Computed values

According to DFT (PBE), MnZnTi2O6 (manganese zinc titanium oxide) [R3] has a lattice parameter a of 5.143 Å, a unit-cell edge length c of 14.18 Å, a density of 4.787 g/cm3, a mean nearest-neighbor separation of 1.930 Å, a shortest center-to-vertex distance in the Ti coordination polyhedron of 1.889 Å and a longest Ti bond length in the first coordination shell of 2.119 Å.
According to DFT (PBE), CaZn2Sb2 [P-3m1] (at 6 GPa) has a lattice parameter a of 4.352 Å, a unit-cell edge length c of 7.157 Å, a density of 5.861 g/cm3, a mean nearest-neighbor separation of 2.738 Å, a shortest center-to-vertex distance in the Zn coordination polyhedron of 2.651 Å and a longest Zn bond length in the first coordination shell of 2.730 Å. As measured, CaZn2Sb2 (trigonal CaAl2Si2 type, P-3m1) at ambient pressure has a = 4.434, c = 7.449 Å (173 K, single crystal x-ray diffraction).
According to PBE+D3(BJ), TiReS3Te [P3m1] has a lattice parameter a of 3.342 Å, a unit-cell edge length c of 12.19 Å, a density of 6.448 g/cm3 and a mean nearest-neighbor separation of 2.456 Å.
At the DFT (PBE) level, ordered Sn0.5Si0.5C [P-4m2] (+1.6% equibiaxial strain in (001)) shows a lattice parameter a of 3.380 Å, a unit-cell edge length c of 4.700 Å, a density of 5.282 g/cm3, a mean nearest-neighbor separation of 2.010 Å, a shortest center-to-vertex distance in the Si coordination polyhedron of 1.956 Å and a longest Si bond length in the first coordination shell of 1.956 Å.
According to DFT (PBEsol), Pt3PdSi4 (platinum palladium silicide) [Pm] (+1.5% strain applied along the [100] axis) has a lattice parameter a of 5.642 Å, a b-axis lattice constant of 3.551 Å, a unit-cell edge length c of 5.941 Å, a density of 11.22 g/cm3, a mean nearest-neighbor separation of 2.430 Å and a shortest center-to-vertex distance in the Pt coordination polyhedron of 2.423 Å.
At the DFT (PBEsol) level, YScGaN3 (yttrium scandium gallium nitride) [Cm] (+4.5% equibiaxial strain in (001)) shows a lattice parameter a of 14.82 Å, a b-axis lattice constant of 3.370 Å, a unit-cell edge length c of 6.275 Å, a density of 5.420 g/cm3, a mean nearest-neighbor separation of 2.168 Å and a shortest center-to-vertex distance in the N coordination polyhedron of 1.959 Å.
According to DFT (PBEsol), CrMoCN [P-6m2] (pressure: 8 GPa) has a lattice parameter a of 2.745 Å, a unit-cell edge length c of 10.78 Å, a density of 8.209 g/cm3, a mean nearest-neighbor separation of 2.042 Å, a shortest center-to-vertex distance in the C coordination polyhedron of 2.015 Å and a longest C bond length in the first coordination shell of 2.146 Å.
At the DFT (PBE) level, CuGaSSe [Cc] (+1.2% equibiaxial strain in (100)) shows a lattice parameter a of 7.826 Å, a b-axis lattice constant of 7.932 Å, a unit-cell edge length c of 6.803 Å, a density of 4.738 g/cm3, a mean nearest-neighbor separation of 2.365 Å and a shortest center-to-vertex distance in the Se coordination polyhedron of 2.461 Å.
At the DFT (PBE) level, TiCo2Al intermetallic [P4/mmm] (+3% equibiaxial strain in (110)) (remark: doubtful) shows a lattice parameter a of 4.128 Å, a density of 6.233 g/cm3, a shortest center-to-vertex distance in the Co coordination polyhedron of 2.557 Å, a longest Co bond length in the first coordination shell of 2.557 Å and an out-of-plane strain normal to (110) of -2.316 %.
At the DFT (PBEsol) level, ordered Mg0.5Cd0.5Te [I-42d] shows a lattice parameter a of 6.460 Å, a unit-cell edge length c of 12.95 Å, a density of 4.815 g/cm3 and a mean nearest-neighbor separation of 2.793 Å.
According to DFT (PBEsol), In2GaN3 (indium gallium nitride) [Cm] has a lattice parameter a of 12.61 Å, a b-axis lattice constant of 3.404 Å, a unit-cell edge length c of 8.109 Å, a density of 6.739 g/cm3, a mean nearest-neighbor separation of 2.032 Å and an interaxial angle β in the conventional cell of 104.8 deg.
According to DFT (PBEsol), ordered Zr0.5Ti0.5O2 [Pc] (-0.75% strain applied along the [100] axis) has a lattice parameter a of 4.914 Å, a b-axis lattice constant of 4.971 Å, a unit-cell edge length c of 5.349 Å, a density of 5.194 g/cm3, a mean nearest-neighbor separation of 1.909 Å and a shortest center-to-vertex distance in the Ti coordination polyhedron of 1.834 Å. Experimentally, unstrained Zr0.5Ti0.5O2 (orthorhombic, Pbcn) has a density of 5.15 g/cm³ (theoretical density from unit cell).
According to DFT (r2SCAN), GeSi7 [P-4m2] has a lattice parameter a of 3.864 Å, a unit-cell edge length c of 10.93 Å, a density of 2.739 g/cm3 and a mean nearest-neighbor separation of 2.362 Å.
At the DFT-LDA level, MgIn2GeO6 [P-6m2] (pressure: 4 GPa) shows a lattice parameter a of 3.384 Å, a unit-cell edge length c of 11.35 Å, a density of 6.234 g/cm3, a mean nearest-neighbor separation of 1.926 Å, a shortest center-to-vertex distance in the O coordination polyhedron of 1.758 Å and a longest O bond length in the first coordination shell of 2.053 Å.
At the DFT (PBEsol) level, AgCuAl intermetallic [P3m1] shows a lattice parameter a of 2.810 Å, a unit-cell edge length c of 6.408 Å, a density of 7.518 g/cm3 and a mean nearest-neighbor separation of 2.604 Å.
At the rVV10 level, 2H-WS2 [P63/mmc] shows a lattice parameter a of 3.214 Å, a unit-cell edge length c of 12.48 Å, a density of 7.377 g/cm3, a mean nearest-neighbor separation of 2.440 Å, a shortest center-to-vertex distance in the W coordination polyhedron of 2.440 Å and a longest W bond length in the first coordination shell of 2.440 Å. Experiment gives WS2 (P63/mmc) a = 3.158, c = 12.34 Å (single crystal, X-ray diffraction) and a density of 7.73 g/cm³.
At the DFT (PBEsol) level, PbMnAs2 (lead manganese arsenide) [R3m] (pressure: 4 GPa) shows a lattice parameter a of 4.079 Å, a unit-cell edge length c of 20.15 Å, a density of 7.068 g/cm3, a mean nearest-neighbor separation of 2.429 Å and an average nearest-neighbor distance at the 4-coordinate Mn site of 2.356 Å.
According to DFT (PBEsol), Ag5NiSn2 intermetallic [Pmm2] has a lattice parameter a of 4.617 Å, a b-axis lattice constant of 5.774 Å, a unit-cell edge length c of 5.152 Å, a density of 10.10 g/cm3, a mean nearest-neighbor separation of 2.801 Å and a shortest center-to-vertex distance in the Ag coordination polyhedron of 2.792 Å.
According to DFT (PBEsol), SrY2CoO5 (strontium yttrium cobalt oxide) [Immm] (without spin polarization) has a lattice parameter a of 3.699 Å, a b-axis lattice constant of 5.579 Å, a unit-cell edge length c of 10.99 Å, a density of 5.921 g/cm3 and a mean nearest-neighbor separation of 2.131 Å.
At the DFT (PBE) level, TiWO5 (titanium tungsten oxide) [Amm2] (+1.5% strain applied along the [001] axis) shows a lattice parameter a of 3.778 Å, a b-axis lattice constant of 3.790 Å, a unit-cell edge length c of 13.04 Å, a density of 5.546 g/cm3, a mean nearest-neighbor separation of 1.888 Å and a shortest center-to-vertex distance in the O coordination polyhedron of 1.809 Å.
According to DFT (PBEsol), LaPt2GeSi [Pmm2] (+4.5% equibiaxial strain in (100)) has a lattice parameter a of 4.133 Å, a b-axis lattice constant of 4.518 Å, a unit-cell edge length c of 10.36 Å, a density of 10.81 g/cm3, a mean nearest-neighbor separation of 2.638 Å and a shortest center-to-vertex distance in the Si coordination polyhedron of 2.452 Å.
At the DFT (PBEsol) level, ScInAlN3 [P3m1] (+1% biaxial strain in the (0001) plane) shows a lattice parameter a of 3.153 Å, a unit-cell edge length c of 7.577 Å, a density of 5.823 g/cm3, a mean nearest-neighbor separation of 2.183 Å, a shortest center-to-vertex distance in the N coordination polyhedron of 2.121 Å and a longest N bond length in the first coordination shell of 2.319 Å.
At the DFT (PBEsol) level, ordered W0.5Mo0.5O3 [Pmma] (Pmma-ordered, unlike-pair fraction 67%) shows a lattice parameter a of 7.496 Å, a b-axis lattice constant of 3.768 Å, a unit-cell edge length c of 7.897 Å, a density of 5.595 g/cm3 and a mean nearest-neighbor separation of 1.819 Å.
At the DFT (PBEsol) level, W4CoNi [R-3m] (at 6 GPa) shows a lattice parameter a of 4.196 Å, a unit-cell edge length c of 17.83 Å, a density of 15.63 g/cm3, a mean nearest-neighbor separation of 2.363 Å, a shortest center-to-vertex distance in the W coordination polyhedron of 2.350 Å and a longest W bond length in the first coordination shell of 2.991 Å.